DFT results

| crystal | symmetry | system | theory | atomic volume [Å³ per atom] | observed |
|---|---|---|---|---|---|
| CuHg$_{2}$GaSeS$_{3}$ | P1 | - | GGA-PBEsol | 22.3 | - |
| Tl$_{2}$PdHgCl$_{6}$ | C2/m | - | PET-MAD-S 1.6 (machine-learned potential) | 29.0 | - |
| PbHg$_{2}$MgTe$_{4}$ | I-4 | - | MACE-MPA-0 (machine-learned potential) | 39.5 | - |
| CaSn$_{2}$ | P-3m1 | +3% uniaxial deformation along [11-20] | optPBE-vdW | 31.2 | - |
| CsTaAs2 | I-42d | - | rSCAN | 38.3 | - |
| Sb2InGaS6 | R3 | - | WC | 23.2 | - |
| TaVS$_{5}$ | P-1 | - | r²SCAN | 19.7 | - |
| YHf$_{2}$NbO$_{8}$ | I-4 | - | GGA-PBEsol | 11.4 | - |
| RbAu | P-6m2 | - | GGA-PBEsol | 39.9 | RbAu (Pm-3m): volume 34.41 Å³/atom (293 K, diffraction) |
| zincblende Si$_{0.5}$Ge$_{0.5}$ | F-43m | - | r²SCAN | 21.3 | - |
| BaP3 | C2/m | +1% biaxial strain in the (100) plane | GGA-PBEsol | 24.2 | - |
| Rh2CdIn | P4/mmm | - | PET-OMat-S (machine-learned potential) | 16.9 | - |
| In$_{3}$GaP$_{2}$Sb$_{2}$ | Cm | - | r²SCAN | 28.7 | - |
| Li$_{2}$BaTe$_{2}$ | P-3m1 | - | LDA | 29.1 | - |
| BaFe$_{2}$C$_{2}$ | I4/mmm | - | BLYP | 14.7 | - |
| BaPdAg$_{2}$ | R-3m | - | HSE06 | 26.7 | - |